| crystal | space group | method | atomic volume [Å3/atom] | measured |
|---|---|---|---|---|
| orthorhombic BaZnSb2O5 | Pbcm | r²SCAN | 20.1 | - |
| Sc2Sn3N4 | Pmm2 | r²SCAN+rVV10 | 21.8 | - |
| Mn7CrO8 | P42/mmc | r²SCAN+U | 13.0 | - |
| triclinic Mg2MoO5 | P-1 | r²SCAN+U | 10.9 | - |
| TiGeO3 | R-3 | r²SCAN+U+rVV10 | 13.8 | - |
| BaMgVF6 | C2/c | r²SCAN+U | 13.5 | - |
| monoclinic Ba2CaY2C3 | P2_1/m | r²SCAN | 30.7 | - |
| tetragonal FeIr3 | I4/mmm | r²SCAN | 13.8 | - |
| trigonal Hf3P2S3 | P3m1 | r²SCAN+rVV10 | 20.6 | - |
| tetragonal GeRuSiO6 | P-42_1m | r²SCAN | 9.2 | - |
| tetragonal RbK2ZrTeBrF4 | I4mm | r²SCAN | 27.6 | - |
| Zr9C | P63/mmc | r²SCAN | 21.7 | - |
| cubic CoNi | Fd-3m | r²SCAN | 10.6 | - |
| 2H-LiNbS2 | P6_3/mmc | r²SCANh | 15.7 | volume = 15.49 Å³/atom (diffraction) |
| hexagonal Li4O(O2) | P6_3mc | r²SCAN | 8.3 | - |
| orthorhombic YScS3 | Pnma | r²SCAN | 21.3 | - |